Computed values

Within rev-vdW-DF2, PbMoSe$_{4}$ in P3m1, trigonal is found to have a calculated electronic band gap of 0.00 eV.
Within HSE06@PBE, cubic barium zirconate in Pm$\bar{3}$m, cubic (uniaxial strain ε = -2% along [111]) is found to have a calculated smallest valence-to-conduction band gap at the same k-point of 5.101 eV. When unstrained BaZrO3 (cubic perovskite, Pm-3m) is measured, the smallest direct gap is 4.89 eV (UV-visible transmittance).
Within DFT (PBEsol), MgHgZnTe$_{3}$ in Cm, monoclinic is found to have a heat of formation of -0.44 eV/atom.
Ag$_{3}$Pt in Pm$\bar{3}$m, cubic was studied in DFT (PBE), where its electronic DOS in a window of about ±0.2 eV centered on the Fermi energy equals 0.287 states/eV per atom and its mean Fermi velocity ⟨v$_{F}$⟩ equals 8.465 10⁵ m/s.
In$_{2}$PAs in P3m1, trigonal (+2% (0001) biaxial strain) was studied in r2SCAN meta-GGA, where its lowest optical phonon frequency at Γ (imaginary shown as negative) equals 31.19 cm⁻¹.
Within PBE+D3(BJ), Nb$_{2}$Mo$_{2}$Se$_{5}$Te$_{3}$ in P3m1, trigonal is found to have an electronic DOS in a window of about ±0.4 eV centered on the Fermi energy of 0.442 states/eV per atom, a spin polarization ratio near the Fermi energy of -7.30 % and a largest local magnetic moment (spin contribution) of 0.273 μB.
Ge$_{2}$N$_{2}$O in Cmc2$_{1}$, orthorhombic (uniaxial strain ε = -1% along [001]) was studied in r2SCAN meta-GGA, where its longest N bond length in the first coordination shell equals 1.832 Å and its mean transverse normal strain equals 0.112 %.
TiO$_{2}$ (titanium dioxide) in P3$_{2}$21, trigonal (-0.75% (0001) biaxial strain) was studied in DFT (PBEsol), where its unit-cell parameter a equals 5.670 Å, its lattice constant c equals 6.336 Å, its density equals 2.256 g/cm^3, its average nearest-neighbour interatomic distance equals 1.807 Å, its minimum first-shell coordination distance d$_{min}$ of Ti equals 1.807 Å and its longest Ti bond length in the first coordination shell equals 1.807 Å. When unstrained TiO2 (phase not stated) is measured, the density is 4.1 g/cm³.